Computed values

We ran r2SCAN+rVV10 on the (110) surface of zinc-blende CdTe (space group F-43m) and found that its E_vac − E_VBM is 5.5 eV. When it is measured, the ionisation energy is 5.8 eV ((110) face).